{"compound": "MoSb2O6", "space_group": "P-1", "method": "DFT-r2SCAN", "volume per atom [Å³ per atom]": 14.3, "experimental value": "volume 14.04 Å³/atom (diffraction)"}
{"compound": "BaAuGe", "space_group": "P213", "method": "DFT-r2SCAN", "position of the reflectivity dip [nm]": 480, "reflectivity at the dip wavelength [%]": 34}
{"compound": "La4ON3", "space_group": "Cmmm", "method": "DFT-r2SCAN", "La 5d partial density of states at the Fermi level per eV per La atom": 0.31, "La 4f partial density of states at the Fermi level per eV per La atom": 0.042, "O 2p partial density of states at the Fermi level per eV per O atom": 0.022, "N 2p partial density of states at the Fermi level per eV per N atom": 0.044}
{"compound": "Ti5Al2C2N", "space_group": "R-3m", "method": "DFT-r2SCAN", "CIE 1976 lightness": 75, "color coordinate a*": -1, "b* (CIELAB color)": 0.00, "metric chroma C*ab": 1}
{"compound": "AsBr5Cl6", "space_group": "P-1", "method": "r²SCAN+rVV10", "ΔEf [eV per atom]": -0.33}
{"compound": "BaSnV2O8", "space_group": "P-3", "method": "DFT-r2SCAN", "electron occupation of the 3d subshell per vanadium atom": 2.9, "VBM-referenced center of mass of the occupied V 3d partial DOS [eV]": -2.73, "electron occupation of the 2p subshell per oxygen atom": 4.9, "VBM-referenced center of mass of the occupied O 2p partial DOS [eV]": -1.76}
{"compound": "Hf2RhGa2", "space_group": "P4/mbm", "method": "DFT-r2SCAN", "CIE 1976 lightness": 74, "color coordinate a*": 0.00, "b* (CIELAB color)": -4, "metric chroma C*ab": 4}
{"compound": "KNpO2(CO3)", "space_group": "P6_3/mmc", "method": "r²SCAN+U", "net spin moment [μB per atom]": 0.00}